First-principles data

bct indium by DFT-r2SCAN => mean atomic volume 26 A^3/atom; vs observed: volume = 26.02 Å³/atom (diffraction)
N2TaV (P3m1, #156), uniaxial [0001] strain of -2% by PET-OMat-S (machine-learned potential) => mean atomic volume 11 A^3/atom
rock-salt yttrium mononitride (Fm-3m, #225) by RPBE => mean atomic volume 15 A^3/atom; vs observed: volume = 14.50 Å³/atom (diffraction)
Li2MgPb (Fm-3m, #225) by PET-MAD-S 1.6 (machine-learned potential) => mean atomic volume 19 A^3/atom; vs observed: volume = 19.49 Å³/atom (diffraction)
rhombohedral BTO, -2.4% biaxial strain parallel to (0001) by DFT-PBE => mean atomic volume 13 A^3/atom; vs observed: unstrained BaTiO3 (R3m): volume = 12.84 Å³/atom (diffraction)
silver chromium diselenide (R3m, #160), +0.5% biaxial strain parallel to (0001) by CHGNet 0.3.0 (machine-learned potential) => mean atomic volume 21 A^3/atom; vs observed: unstrained AgCrSe2 (R3m): volume = 20.66 Å³/atom (4 K, diffraction)
sodium bismuth sulfide (R-3m, #166), -1.5% biaxial strain parallel to (0001) by PET-OMAD-S (machine-learned potential) => mean atomic volume 23 A^3/atom
Al2InO6Sc (R3, #146), +2% biaxial strain parallel to (10-10) by SevenNet-0 (machine-learned potential) => mean atomic volume 11 A^3/atom
Al2O6SnSr (P4/mmm, #123) by rigid-ion Morse (force field) => mean atomic volume 10 A^3/atom
GeSe2Sn (Cmc21, #36), +2.4% biaxial strain parallel to (100) by rev-vdW-DF2 => mean atomic volume 27 A^3/atom
AsGa3P2 (P-4m2, #115), uniaxial [100] strain of +0.75% by GFN1-xTB (tight binding) => mean atomic volume 23 A^3/atom
4H-Cu (P63/mmc) by CHGNet 0.3.0 (machine-learned potential) => mean atomic volume 12 A^3/atom; vs observed: Cu (Fm-3m): volume = 11.58 Å³/atom (diffraction)
Hf2O6RbSc (Amm2, #38), P = 2.5 GPa by DFT-PBE => mean atomic volume 14 A^3/atom
Ca3F8Mg (Cmmm, #65), -2% biaxial strain parallel to (010) by DFT-PBEsol => mean atomic volume 12 A^3/atom
SbCoS3 (P4mm), at 2.5 GPa by DFT-PBEsol => mean atomic volume 18 A^3/atom
CrF6FeNa2 (C2/m, #12), -1% biaxial strain parallel to (001) by DFT-PBE => mean atomic volume 12 A^3/atom
hafnia (P42/nmc, #137) by DFT-PBEsol => mean atomic volume 11 A^3/atom; vs observed: HfO2 (P21/c): volume = 11.53 Å³/atom (diffraction)
A-type Y2O3 (P-3m1) by PET-OMat-S+D3(BJ) (machine-learned potential) => mean atomic volume 13 A^3/atom; vs observed: Y2O3 (Ia-3): volume = 15.07 Å³/atom (298 K, diffraction)
CoIrSi6Ti (P3m1, #156), P = 4.5 GPa by PET-MAD-S 1.6 (machine-learned potential) => mean atomic volume 14 A^3/atom
face-centered cubic nickel by DFT-r2SCAN => mean atomic volume 11 A^3/atom; vs observed: volume = 10.94 Å³/atom (293 K, diffraction)
AlGaIn2O6 (Cm, #8), uniaxial [100] strain of -1.2% by MACE-MPA-0 (machine-learned potential) => mean atomic volume 12 A^3/atom
CoGa4Th (Cmcm, #63), uniaxial [001] strain of -3% by DFT-PBEsol => mean atomic volume 17 A^3/atom
AsGaInP (Pmm2, #25), -0.75% biaxial strain parallel to (001) by DFT-PBE => mean atomic volume 25 A^3/atom
Al2LuO6Y (P-3m1, #164) by DFT-PBE => mean atomic volume 12 A^3/atom